Computed values

DFT (r2SCAN) gives NaNb3O8 (sodium triniobate) (space group P21/m) a theoretical smallest direct band-gap energy Eg,dir of 3.86 eV.
DFT (r2SCAN) predicts that ordered Ba0.5Sr0.5ZrO3 (space group Imm2) has a theoretical band-gap energy of 4.04 eV.
r2SCANh gives Cu16Zn8Sn7WS32 (space group Cm) a mean atomic volume of 19.8 Å³/atom.
r2SCAN+rVV10 predicts that SiO2 (silicon(IV) oxide) (space group C2/m) has a mean atomic volume of 19.4 Å³/atom. In the lab, it shows a volume of 19.52 Å³/atom (340 K, diffraction).
r2SCAN, against HSE06's band edges gives interstitial C in kyanite (Al2SiO5) (space group P-1) a donor ionization energy of 4.52 eV, an acceptor level above the VBM of 5.20 eV and an ionisation energy of the defect's deepest level with respect to the closer band edge of 3.18 eV.
DFT (r2SCAN) gives the (111) facet of η-W3Fe3C a r2SCAN molecular adsorption energy of H2 of -0.50 eV.
DFT (r2SCAN) gives strontium niobium oxide (Sr5Nb5O17) (space group Pnnm) an incompressibility of 118 GPa.
hybrid DFT (HSE06) gives sodium platinum selenide (Na2PtSe2) (space group Cmc21) a theoretical smallest direct band-gap energy Eg,dir of 2.37 eV and a theoretical band gap with SOC of 1.80 eV.